{"formula": "FeIn₂S₄", "sg": "P3̄m1", "xc": "r2SCAN+rVV10", "thermal-conductivity-weighted median phonon mean free path at 300 K from r2SCAN BTE calculations [nm]": 17.2, "Γ_4ph/Γ_total of heat-carrying phonons at 300 K (r2SCAN, BTE) [%]": 11.1}
{"formula": "ordered Mg₀.₅Hg₀.₅S", "sg": "I4̄2d", "xc": "HSEsol", "computed lowest direct bandgap [eV]": 2.23, "computed E_g (with SOC) [eV]": 2.21, "theoretical density [g/cm3]": 5.09, "energy above the convex hull of competing phases [meV per atom]": 33}
{"formula": "BeGeP₂", "sg": "I4̄2d", "xc": "r2SCAN", "E_form [eV atom⁻¹]": -0.34}
{"formula": "Ti5Be3", "sg": "P4/mmm", "xc": "isotropic Eliashberg theory in r2SCAN", "T_c (iso. Eliashberg, r2SCAN, incl. any SOC correction) [K]": 0.8}
{"formula": "Sm₂Pd₂In", "sg": "P4/mbm", "xc": "r2SCAN", "Drude plasma frequency calculated with r2SCAN [eV]": 3.77, "ρ(300 K) for 8 nm × 8 nm wire from r2SCAN [uOhm cm]": 48.8, "phonon contribution to the resistivity at 77 K (Ziman formula, r2SCAN meta-GGA) [uOhm cm]": 8.42, "Drude momentum relaxation time at T = 300 K calculated with r²SCAN [fs]": 8.7, "r2SCAN phonon-limited TCR at 300 K [% per K]": 0.343, "resistivity anisotropy ρ_max/ρ_min": 1.05}
{"formula": "Y₄CBi₂", "sg": "I4/mmm", "xc": "r2SCAN+rVV10", "shear modulus G [GPa]": 30, "E [GPa]": 77}
{"formula": "N₃H", "sg": "Cc", "xc": "r2SCAN, static, by perturbation theory", "maximum static SHG coefficient for parallel polarizations [pm/V]": 0.26, "powder-averaged static SHG coefficient [pm/V]": 0.168}
{"formula": "Hf₃SnN", "sg": "Cmcm", "xc": "r2SCAN", "intermediate principal plasma energy normalized to the largest": 0.58, "total solar absorptance of a smooth, flat surface [%]": 46, "daylight transmittance at a film thickness of 200 nm [%]": 0.00, "quasi-static Q_LSPR (−ε_1/ε_2) at 555 nm": 0.00, "reflectivity at 555 nm [%]": 49, "polarised reflectance contrast ΔR at 555 nm [points]": 2}
{"formula": "NbRuB(201) slab", "sg": "Pmma", "xc": "r2SCAN", "WF [eV]": 4.46}
{"formula": "ringwoodite (Mg₂SiO₄)", "xc": "r2SCAN+U, harmonic", "r2SCAN+U frequency of the lowest zone-center optical mode (imaginary reported as negative) [cm-1]": 209, "ω_max(Γ) (r2SCAN+U, no LO-TO splitting) [cm-1]": 833, "wavenumber of the softest cell-doubling mode from r²SCAN+U (negative when imaginary) [cm-1]": 188, "largest imaginary phonon frequency (r2SCAN+U, reported as negative, 0 if none) [cm-1]": 0, "upper limit of the r²SCAN+U phonon spectrum [cm-1]": 976, "mean phonon wavenumber at the r²SCAN+U level [cm-1]": 481, "experimental value": "highest zone-centre phonon = 834 cm⁻¹ (Raman)"}
{"formula": "Nb₃P(210) slab", "sg": "P4₂/n", "xc": "r2SCAN", "WF [eV]": 3.56}
{"formula": "Nb₄InC₂As", "sg": "P6̄m2", "xc": "r2SCAN", "intermediate principal plasma energy normalized to the largest": 1, "total solar absorptance of a smooth, flat surface [%]": 46, "daylight transmittance at a film thickness of 200 nm [%]": 0.00, "quasi-static Q_LSPR (−ε_1/ε_2) at 555 nm": 0.00, "reflectivity at 555 nm [%]": 51, "polarised reflectance contrast ΔR at 555 nm [points]": 7}
{"formula": "Mn₂FeCr₃O₈", "sg": "R3̄m", "case": "temperature: 300", "xc": "HSE06", "four-phonon scattering fraction for heat-carrying phonons at 300 K (BTE, HSE06) [%]": 4.5, "phonon MFP at 50% of cumulative κ_L at 300 K from the HSE06 Boltzmann transport equation [nm]": 156.6}
{"formula": "Bi₃SbS₆", "sg": "P2₁/m", "xc": "HSE06", "computed lowest direct bandgap [eV]": 1.63}
{"formula": "orthorhombic Sr₂Si", "xc": "r2SCAN+rVV10 with independent particles and HSE06's gap", "spread in the absorption edge across light polarizations [eV]": 0.67, "IPA optical dielectric constant": 12.55, "maximum theoretical power conversion efficiency (PCE) of a solar absorber layer 500 nm thick [%]": 24.5, "abs. coeff. (589 nm) [per μm]": 52.47}
{"formula": "KGdS₂", "sg": "R3̄m", "xc": "r2SCAN+rVV10", "E_form [eV atom⁻¹]": -2.16}